DFT results

crystal & space group & case & lab value & functional & remark & result \\
\hline
ordered Zr$_{0.5}$Ti$_{0.5}$O$_2$ & Pmn2$_1$, no. 31 & - & Zr0.5Ti0.5O2 (orthorhombic, Pbcn): density 5.15 g/cm³ (theoretical density from unit cell) & PBEsol & - & lattice parameter a 3.889 Å; lattice constant b 6.233 Å; lattice parameter c 9.272 Å; volumetric mass density 3.001 g/cm3; ⟨d$_{NN}$⟩ 1.882 Å; minimum distance between any two atoms 1.789 Å \\
Si2GeSn & P-4m2 & Sb substituting for Si, 1 in 16 & - & PBE & - & lattice parameter a 4.165 Å; lattice parameter c 5.887 Å; mean dopant–neighbour distance over the 4 closest atoms 2.770 Å; relative change in mean atomic volume 2.562 % \\
Cu$_2$O (copper oxide) & Pn$\bar{3}$m, no. 224 & N on the O site (N$_\text{O}$), with 25% nitrogen & - & PBEsol & - & lattice parameter a 4.210 Å; mean dopant–neighbour distance over the 4 closest atoms 1.798 Å; relative change in mean atomic volume -0.875 % \\
ScAl3O6 & R3 & Ge substituting for Sc, 1 in 4 & - & PBEsol & - & lattice parameter a 4.919 Å; lattice parameter c 13.23 Å; mean dopant–neighbour distance over the 6 closest atoms 2.113 Å; relative change in mean atomic volume -0.045 % \\
ordered Ge$_{2.5}$Si$_{0.5}$N$_4$ & I$\bar{4}$, no. 82 & - & - & PBEsol & - & lattice parameter a 6.773 Å; lattice parameter c 6.715 Å \\
fergusonite LuO$_4$Ta & C2/c, no. 15 & - & - & PBEsol & - & lattice parameter a 6.883 Å; lattice constant b 10.79 Å; lattice parameter c 5.017 Å \\
HfTiVN$_3$ (hafnium titanium vanadium nitride) & P3m1, no. 156 & O on the N site (O$_\text{N}$) (next to 3 Hf and 3 Ti), with 16.7% oxygen & - & r2SCAN & - & lattice parameter a 3.079 Å; lattice parameter c 7.354 Å; mean dopant–neighbour distance over the 6 closest atoms 2.301 Å; relative change in mean atomic volume 1.065 % \\
TiAl2 & Cmmm & - & a = 3.959, b = 12.094 Å (diffraction, on the paper's own axes); TiAl2 (I41/amd): density 3.512 g/cm³ (X-ray density) & LDA & - & lattice parameter a 3.863 Å; lattice constant b 11.95 Å; lattice parameter c 3.928 Å; volumetric mass density 3.731 g/cm3; ⟨d$_{NN}$⟩ 2.683 Å; minimum distance between any two atoms 2.668 Å \\
ordered Si$_{0.625}$Ge$_{0.375}$ & P$\bar{4}$3m, no. 215 & In on the Si site (In$_\text{Si}$) (next to 4 Si), with 20% indium & - & r2SCAN & - & lattice parameter a 5.669 Å; mean dopant–neighbour distance over the 4 closest atoms 2.540 Å; relative change in mean atomic volume 8.529 % \\
ordered Sn$_{0.25}$Ge$_{0.75}$ & P$\bar{3}$m1, no. 164 & - & - & r2SCAN & - & lattice parameter a 4.169 Å; lattice parameter c 13.72 Å; volumetric mass density 5.414 g/cm3; ⟨d$_{NN}$⟩ 2.502 Å; minimum interatomic distance excluding H atoms 2.460 Å \\
In2Bi & P63/mmc & - & a = 5.496, c = 6.579 Å (C7) & LDA & - & lattice parameter a 5.406 Å; lattice parameter c 6.377 Å \\
CoNi$_3$Si$_8$ (cobalt nickel silicide) & Cmmm, no. 65 & Ag on the Ni site (Ag$_\text{Ni}$) (site 1 of 2), 1 out of 6 & - & PBE & - & lattice parameter a 7.797 Å; lattice constant b 10.91 Å; lattice parameter c 3.890 Å; mean dopant–neighbour distance over the 8 closest atoms 2.524 Å; relative change in mean atomic volume 4.627 % \\
InNbSi$_2$ (indium niobium silicide) & R3m, no. 160 & - & - & PBEsol & - & lattice parameter a 3.444 Å; lattice parameter c 21.64 Å; volumetric mass density 5.913 g/cm3; ⟨d$_{NN}$⟩ 2.544 Å; minimum distance between any two atoms 2.357 Å \\
CNZr$_2$ & R$\bar{3}$m, no. 166 & B on the C site (B$_\text{C}$), 1 out of 8 & - & r2SCAN & - & lattice parameter a 3.302 Å; lattice parameter c 32.27 Å; mean dopant–neighbour distance over the 6 closest atoms 2.350 Å; relative change in mean atomic volume 0.789 % \\
WSn$_2$ intermetallic & P6$_2$22, no. 180 & - & - & PBE & - & lattice parameter a 5.246 Å; lattice parameter c 7.525 Å \\
Br$_2$I$_2$InLi & P2/m, no. 10 & Ge on the In site (Ge$_\text{In}$), 1 out of 4 & - & PBE+D3(BJ) & - & lattice parameter a 6.666 Å; lattice constant b 4.044 Å; lattice parameter c 6.837 Å; mean dopant–neighbour distance over the 6 closest atoms 2.801 Å; relative change in mean atomic volume -1.557 % \\
ordered CdSe$_{0.25}$Te$_{0.75}$ & Pm, no. 6 & - & - & r2SCAN & - & lattice parameter a 7.465 Å; lattice constant b 4.559 Å; lattice parameter c 7.894 Å \\
C$_5$Si$_4$Ta & P3m1, no. 156 & - & - & PBE & - & lattice parameter a 3.151 Å; lattice parameter c 13.14 Å \\
InB3P2Sb2 & Pm & - & - & PBE & - & lattice parameter a 5.460 Å; lattice constant b 3.344 Å; lattice parameter c 8.363 Å; conventional unit cell angle β 108.9 degrees \\
double perovskite Ba2ScNbO6 & Fm-3m & Sr substituting for Sc, 1 in 4 & - & PBEsol & - & lattice parameter a 8.298 Å; mean dopant–neighbour distance over the 6 closest atoms 2.312 Å; relative change in mean atomic volume 4.093 % \\
GeMoSi$_5$W$_2$ & Fmm2, no. 42 & - & - & LDA & - & lattice parameter a 4.524 Å; lattice constant b 13.59 Å; lattice parameter c 7.832 Å \\
Zr$_2$NbN$_3$ (zirconium niobium nitride) & P$\bar{3}$m1, no. 164 & - & - & PBE & - & lattice parameter a 3.213 Å; lattice parameter c 7.824 Å; volumetric mass density 7.536 g/cm3; ⟨d$_{NN}$⟩ 2.258 Å; minimum distance between any two atoms 2.241 Å \\
Si2C3 & I-4m2 & - & - & r2SCAN & - & lattice parameter a 2.972 Å; lattice parameter c 21.31 Å \\
SrBi2O6 & P-31m & - & a = 5.541, c = 5.34 Å (diffraction) & r2SCAN & - & lattice parameter a 5.571 Å; lattice parameter c 5.366 Å; volumetric mass density 6.925 g/cm3; ⟨d$_{NN}$⟩ 2.163 Å; minimum distance between any two atoms 2.113 Å \\
rocksalt ClLi & - & - & a = 5.14 Å (NaCl structure, 298 K), density 2.068 g/cm³ (single crystal, 295 K) & r2SCAN & - & lattice parameter a 5.091 Å; volumetric mass density 2.134 g/cm3; ⟨d$_{NN}$⟩ 2.546 Å; minimum distance between any two atoms 2.546 Å \\
TiMoTe$_4$ (titanium molybdenum telluride) & P$\bar{6}$m2, no. 187 & Sb on the Te site (Sb$_\text{Te}$) (next to 3 Mo), with 25% antimony & - & rev-vdW-DF2 & - & lattice parameter a 3.618 Å; lattice parameter c 13.64 Å; mean dopant–neighbour distance over the 3 closest atoms 2.774 Å; relative change in mean atomic volume -2.172 % \\
MoP (molybdenum phosphide) & P3m1, no. 156 & C on the P site (C$_\text{P}$), 1 out of 18 & - & r2SCAN & - & lattice parameter a 3.220 Å; lattice parameter c 3.167 Å; mean dopant–neighbour distance over the 6 closest atoms 2.349 Å; relative change in mean atomic volume -1.517 % \\
AsIn$_3$PSb & Imm2, no. 44 & - & - & LDA & - & lattice parameter a 4.307 Å; lattice constant b 4.308 Å; lattice parameter c 18.21 Å; volumetric mass density 5.622 g/cm3; ⟨d$_{NN}$⟩ 2.607 Å; minimum distance between any two atoms 2.558 Å \\
Cd2Mn3Te5 & Cm & - & - & PBEsol & not the ground state & lattice parameter a 7.802 Å; lattice constant b 4.505 Å; lattice parameter c 18.34 Å \\
MgMn$_4$O$_8$ (magnesium manganese oxide) & R$\bar{3}$m, no. 166 & - & - & PBEsol & - & lattice parameter a 5.591 Å; lattice parameter c 14.91 Å \\
HfTi2VSi4 & Pmmm & - & - & PBEsol & - & lattice parameter a 3.585 Å; lattice constant b 4.286 Å; lattice parameter c 7.538 Å; volumetric mass density 6.272 g/cm3; ⟨d$_{NN}$⟩ 2.567 Å; average nearest-neighbor distance around Hf (CN = 12) 2.794 Å \\
InGa2N3 & P3m1 & - & - & PBE & - & lattice parameter a 3.335 Å; lattice parameter c 16.40 Å \\